DFT results

vdW-DF2 gives tetragonal AgLaOSe [P4/nmm, tetragonal] (-2% [001] uniaxial strain) (remark: doubtful: the cell isn't fully relaxed) a theoretical min. direct gap of 1.084 eV.
Experiment gives unstrained V2O5 (Pmmn) a smallest direct gap of 2.3 eV (powder, diffuse reflectance). DFT (r2SCAN) gives B-V2O5 [C2/c] (+4.5% shear strain between [001] and [010]) a theoretical min. direct gap of 1.825 eV.
TASK predicts that monoclinic ScMgTlI2Br4 [C2, monoclinic] has a theoretical min. direct gap of 3.766 eV.
HSEsol gives orthorhombic B3N2P [C222, orthorhombic] a theoretical min. direct gap of 2.312 eV.
hybrid DFT (HSE06) gives β-RhLiO2 a theoretical min. direct gap of 3.374 eV.
Measurements on unstrained AlLaO3 (R-3c) find a band gap of 5.6 eV (single crystal, optical measurement). DFT (LDA) predicts that rhombohedral AlLaO3 [R-3c, rhombohedral] (+2% [11-20] uniaxial strain) has a theoretical min. direct gap of 3.569 eV.
In the lab, unstrained ScCuS2 (P3m1) shows a smallest direct gap of 2.3 eV (optical absorption). hybrid DFT (HSE06) predicts that tetragonal ScCuS2 [I-42d, tetragonal] (applied [001]–[110] shear of +3.38%) has a theoretical min. direct gap of 2.439 eV.
HSE06+D3(BJ) predicts that monoclinic VNbMgO2F8 [Cm, monoclinic] (+2.4% [100] uniaxial strain) has a theoretical min. direct gap of 4.800 eV, a total energy per atom referenced to zero strain of 1.245 meV per atom and a uniaxial tensile stress (negative in compression) of 1.115 GPa.
In experiments on unstrained SiO2 (P42/mnm), the optical gap is 8.75 eV (single crystal, 290 K, optical absorption threshold). evGW@r2SCAN predicts that beta-cristobalite SiO2 [I-42d, tetragonal] (under biaxial strain of +1.5% in the (110) plane) has a theoretical min. direct gap of 10.02 eV.
rVV10 gives SnSeS4 [P2/m] a theoretical min. direct gap of 1.319 eV.
vdW-DF predicts that trigonal Al5GaN6 [P31m, trigonal] has a theoretical min. direct gap of 4.213 eV.
hybrid DFT (HSE06) predicts that rhombohedral SrB2PtO6 [R-3, rhombohedral] (+3% (11-20) biaxial strain, out-of-plane dimension fixed) has a theoretical min. direct gap of 3.995 eV.